Computed values

Within PET-OMat-S (machine-learned potential), hexagonal WSi2 (P6222) (-2.4% biaxial strain in the (0001) plane) is found to have a lowest optical phonon frequency at Γ (imaginary shown as negative) of 144.4 cm⁻¹.

When O2Ti (I41/amd) is measured, the electronic permittivity is 6.25 (anatase, single crystal, from square of refractive index), the refractive index is 2.534 (anatase, single crystal, at 589 nm, mean of principal indices) and the size of the birefringence is 0.073 (anatase, at 589 nm, uniaxial negative). anatase (O<sub>2</sub>Ti) was studied in r2SCAN+D3(BJ), where its lowest optical phonon frequency at Γ (imaginary shown as negative) equals 142.8 cm⁻¹, its mean high-frequency relative permittivity equals 6.007, its mean long-wavelength refractive index equals 2.451 and its Δn (n<sub>e</sub> − n<sub>o</sub>) equals -0.092.

PtZn intermetallic (P6<sub>3</sub>/mmc) was studied in PET-OMAD-S (machine-learned potential), where its lowest optical phonon frequency at Γ (imaginary shown as negative) equals 111.9 cm⁻¹.

A freestanding sheet of SSeSn<sub>2</sub> (uniaxial strain of +2.4% parallel to the shortest primitive vector, no Poisson relaxation) was studied in PET-OMAD-S (machine-learned potential), where its lowest optical phonon frequency at Γ (imaginary shown as negative) equals -77.14 cm⁻¹.

Within PBE, mercury zinc selenide (HgZnSe<sub>2</sub>) (P3m1) (at a pressure of 1 GPa) is found to have a lowest optical phonon frequency at Γ (imaginary shown as negative) of 29.41 cm⁻¹.

Within r2SCAN, Sr2HfSnO6 (Fm-3m) (on the lattice of Sr2HfGeO6) is found to have a lowest optical phonon frequency at Γ (imaginary shown as negative) of -206.0 cm⁻¹, a mean high-frequency relative permittivity of 3.850, a mean long-wavelength refractive index of 1.962 and a Δn (n<sub>e</sub> − n<sub>o</sub>) of 0.000.

Measurements on BN (hexagonal layered (hBN), P63/mmc) find a size of the birefringence of 0.9 (single crystal, at 250 nm, optically negative, imaging spectroscopic ellipsometry). Measurements on BN (zincblende, F-43m) find an electronic permittivity of 4.5 and a refractive index of 2.1 (300 K). Within r2SCAN, w-BN (P63mc) is found to have a lowest optical phonon frequency at Γ (imaginary shown as negative) of 487.4 cm⁻¹, a mean high-frequency relative permittivity of 4.461, a mean long-wavelength refractive index of 2.112 and a Δn (n<sub>e</sub> − n<sub>o</sub>) of 0.035.

Within rev-vdW-DF2, 1T-TiSe2 (P-3m1) is found to have a lowest optical phonon frequency at Γ (imaginary shown as negative) of 138.2 cm⁻¹.

PtCu intermetallic (P4/mmm) was studied in PBE, where its lowest optical phonon frequency at Γ (imaginary shown as negative) equals 138.2 cm⁻¹.

NbPtAl<sub>2</sub> intermetallic (I-4m2) was studied in MACE-MPA-0 (machine-learned potential), where its lowest optical phonon frequency at Γ (imaginary shown as negative) equals 111.2 cm⁻¹.

Within PBEsol, tungsten molybdenum nitride (WMoN<sub>2</sub>) (P3m1) is found to have a lowest optical phonon frequency at Γ (imaginary shown as negative) of 93.26 cm⁻¹.

Within GFN1-xTB (tight binding), fluorite-type CoSi<sub>2</sub> (at a pressure of 5 GPa) is found to have a lowest optical phonon frequency at Γ (imaginary shown as negative) of 335.4 cm⁻¹.

Within PET-OMat-S (machine-learned potential), CdZnO2 (P3m1) (+1% biaxial strain in the (0001) plane) is found to have a lowest optical phonon frequency at Γ (imaginary shown as negative) of 73.46 cm⁻¹.

Within LDA, rubidium nitride (RbN<sub>2</sub>) (I4/mmm) (biaxially strained by +1.5% in the (100) plane, cell otherwise fixed) is found to have a lowest optical phonon frequency at Γ (imaginary shown as negative) of 186.4 cm⁻¹.

Within optB88-vdW, SiSn (P6<sub>3</sub>mc) (biaxially strained by +1% in the (0001) plane) is found to have a lowest optical phonon frequency at Γ (imaginary shown as negative) of 41.66 cm⁻¹.

Within PBEsol, PtNiAl<sub>3</sub> intermetallic (P3m1) is found to have a lowest optical phonon frequency at Γ (imaginary shown as negative) of 149.9 cm⁻¹.